## alpha-gallium fluoride, at a temperature of 300 K
r2SCAN results
lattice thermal conductivity κL in the a direction: 10 W/(m·K)
κL,b: 10 W/(m·K)
c-axis lattice thermal conductivity: 15 W/(m·K)

## monoclinic ZrSe2S [P2_1/m], at a temperature of 600 K
r²SCAN+rVV10 results
κL,b: 2.2 W/(m·K)

## ZnIn2Se4 [I-4], at 600 K
r²SCAN+rVV10 results
lattice thermal conductivity κL in the a direction: 2.2 W/(m·K)
κL,b: 2.2 W/(m·K)
c-axis lattice thermal conductivity: 2.4 W/(m·K)

## orthorhombic PtSiS [Pca2_1], at a temperature of 300 K
r2SCAN results
lattice heat conductivity: 35 W/(m·K)
isotopically pure lattice thermal conductivity: 36 W/(m·K)
κL at 100 nm grain size: 13 W/(m·K)
lattice contribution to the thermal diffusivity: 16 mm²/s
isochoric heat capacity per unit volume: 2.16 MJ/(m³ K)
anharmonic linewidth/frequency (heat-capacity-weighted, %): 0.22

## tetragonal Al2SbP [I-42d], at a temperature of 300 K
r²SCAN+rVV10 results
lattice thermal conductivity κL in the a direction: 33 W/(m·K)
κL,b: 33 W/(m·K)
c-axis lattice thermal conductivity: 30 W/(m·K)

## FeSc(AsO4)2 [I-4m2], at 300 K
r²SCAN+U results
lattice thermal conductivity κL in the a direction: 3.3 W/(m·K)
κL,b: 3.3 W/(m·K)
c-axis lattice thermal conductivity: 3.4 W/(m·K)

## beta-PbO [Pbcm], at 300 K
r²SCAN+rVV10 results
lattice thermal conductivity κL in the a direction: 1.4 W/(m·K)
κL,b: 3.4 W/(m·K)
c-axis lattice thermal conductivity: 6.9 W/(m·K)
lab value: PbO (phase not stated): thermal conductivity = 2.77 W/(m K) (ceramic, 311 K, bulk density 7.98 g/cm3, not fully dense), thermal conductivity = 2.77 W/(m K) (ceramic, 311 K, not fully dense, bulk density 7.98 g/cm3, high vacuum apparatus)

## Sr2CaTe3 [Immm], at 600 K
r²SCAN+rVV10 results
lattice heat conductivity: 3.3 W/(m·K)
isotopically pure lattice thermal conductivity: 3.3 W/(m·K)
κL at 100 nm grain size: 2.4 W/(m·K)
lattice contribution to the thermal diffusivity: 2.8 mm²/s
isochoric heat capacity per unit volume: 1.16 MJ/(m³ K)
anharmonic linewidth/frequency (heat-capacity-weighted, %): 3.0

## PdAs2 [C2/c], at 300 K
r2SCAN results
lattice thermal conductivity κL in the a direction: 16 W/(m·K)
κL,b: 25 W/(m·K)
c-axis lattice thermal conductivity: 29 W/(m·K)

## monoclinic Cr2MnSe3S [Cm], at a temperature of 600 K
r2SCAN results
lattice heat conductivity: 2.1 W/(m·K)
isotopically pure lattice thermal conductivity: 2.1 W/(m·K)
κL at 100 nm grain size: 1.7 W/(m·K)
lattice contribution to the thermal diffusivity: 1.0 mm²/s
isochoric heat capacity per unit volume: 2.05 MJ/(m³ K)
anharmonic linewidth/frequency (heat-capacity-weighted, %): 3.0

## monoclinic VTa2Mg2O8 [C2/c], at a temperature of 600 K
r²SCAN+U results
lattice heat conductivity: 3.1 W/(m·K)
isotopically pure lattice thermal conductivity: 3.1 W/(m·K)
κL at 100 nm grain size: 2.5 W/(m·K)
lattice contribution to the thermal diffusivity: 0.90 mm²/s
isochoric heat capacity per unit volume: 3.39 MJ/(m³ K)
anharmonic linewidth/frequency (heat-capacity-weighted, %): 3.5

## hexagonal MnSr6N5 [P6_3/mcm], at a temperature of 600 K
r2SCAN results
lattice thermal conductivity κL in the a direction: 1.4 W/(m·K)
κL,b: 1.4 W/(m·K)
c-axis lattice thermal conductivity: 1.6 W/(m·K)

## monoclinic SnNiLa2O6 [P2_1/c], at a temperature of 300 K
r²SCAN+U results
lattice thermal conductivity κL in the a direction: 4.9 W/(m·K)
κL,b: 3.9 W/(m·K)
c-axis lattice thermal conductivity: 4.7 W/(m·K)

## orthorhombic VSrO3Cl [Pnma], at a temperature of 600 K
r2SCAN results
lattice heat conductivity: 1.5 W/(m·K)
isotopically pure lattice thermal conductivity: 1.5 W/(m·K)
κL at 100 nm grain size: 1.5 W/(m·K)
lattice contribution to the thermal diffusivity: 0.61 mm²/s
isochoric heat capacity per unit volume: 2.49 MJ/(m³ K)
anharmonic linewidth/frequency (heat-capacity-weighted, %): 7.4

## Hf3Ni4Sb2As2 [I-42m], at 300 K
r2SCAN results
lattice heat conductivity: 6.5 W/(m·K)
isotopically pure lattice thermal conductivity: 6.6 W/(m·K)
κL at 100 nm grain size: 3.7 W/(m·K)
lattice contribution to the thermal diffusivity: 3.1 mm²/s
isochoric heat capacity per unit volume: 2.11 MJ/(m³ K)
anharmonic linewidth/frequency (heat-capacity-weighted, %): 0.83

## Hg-1223 (Hg-1223), at a temperature of 600 K
r2SCAN results
lattice heat conductivity: 2.0 W/(m·K)
isotopically pure lattice thermal conductivity: 2.0 W/(m·K)
κL at 100 nm grain size: 1.8 W/(m·K)
lattice contribution to the thermal diffusivity: 0.74 mm²/s
isochoric heat capacity per unit volume: 2.67 MJ/(m³ K)
anharmonic linewidth/frequency (heat-capacity-weighted, %): 7.2

## orthorhombic Ca2PbO4 (calcium plumbate) [Pbam], at a temperature of 300 K
r2SCAN results
lattice heat conductivity: 7.9 W/(m·K)
isotopically pure lattice thermal conductivity: 7.9 W/(m·K)
κL at 100 nm grain size: 5.2 W/(m·K)
lattice contribution to the thermal diffusivity: 3.2 mm²/s
isochoric heat capacity per unit volume: 2.49 MJ/(m³ K)
anharmonic linewidth/frequency (heat-capacity-weighted, %): 1.9

## tetragonal CdKSb [P4/nmm], at a temperature of 300 K
r²SCAN+rVV10 results
lattice thermal conductivity κL in the a direction: 2.1 W/(m·K)
κL,b: 2.1 W/(m·K)
c-axis lattice thermal conductivity: 1.1 W/(m·K)
lab value: thermal conductivity = 0.82 W/(m K) (polycrystal, 300 K, less the electrons' part)

## beta-SbO2 [C2/c], at 300 K
r2SCAN results
lattice thermal conductivity κL in the a direction: 11 W/(m·K)
κL,b: 9.1 W/(m·K)
c-axis lattice thermal conductivity: 12 W/(m·K)

## Ba3Mn2V4O14F2 [C2/m], at 600 K
r²SCAN+U results
lattice thermal conductivity κL in the a direction: 0.94 W/(m·K)
κL,b: 1.4 W/(m·K)
c-axis lattice thermal conductivity: 1.0 W/(m·K)

## SrSc2Si3O10 [P21/m], at 600 K
r2SCAN results
lattice thermal conductivity κL in the a direction: 3.2 W/(m·K)
κL,b: 2.7 W/(m·K)
c-axis lattice thermal conductivity: 3.1 W/(m·K)

## face-centered cubic palladium, at a temperature of 600 K
r2SCAN results
remark: metallic, and in good metals electrons carry most of the heat; by r2SCAN, their part is 77 W/(m K) at 300 K; the lattice part leaves out scattering by electrons, so may be too high
lattice heat conductivity: 6.0 W/(m·K)
isotopically pure lattice thermal conductivity: 6.1 W/(m·K)
κL at 100 nm grain size: 5.3 W/(m·K)
lattice contribution to the thermal diffusivity: 2.2 mm²/s
isochoric heat capacity per unit volume: 2.74 MJ/(m³ K)
anharmonic linewidth/frequency (heat-capacity-weighted, %): 3.2

## tetragonal CeTeCl [P4/nmm], at a temperature of 300 K
r²SCAN+rVV10 results
lattice heat conductivity: 3.9 W/(m·K)
isotopically pure lattice thermal conductivity: 4.0 W/(m·K)
κL at 100 nm grain size: 3.1 W/(m·K)
lattice contribution to the thermal diffusivity: 2.7 mm²/s
isochoric heat capacity per unit volume: 1.44 MJ/(m³ K)
anharmonic linewidth/frequency (heat-capacity-weighted, %): 1.8

## Ga3AlP4 [P-43m], at 600 K
r2SCAN results
lattice heat conductivity: 25 W/(m·K)
isotopically pure lattice thermal conductivity: 25 W/(m·K)
κL at 100 nm grain size: 8.4 W/(m·K)
lattice contribution to the thermal diffusivity: 13 mm²/s
isochoric heat capacity per unit volume: 1.96 MJ/(m³ K)
anharmonic linewidth/frequency (heat-capacity-weighted, %): 1.3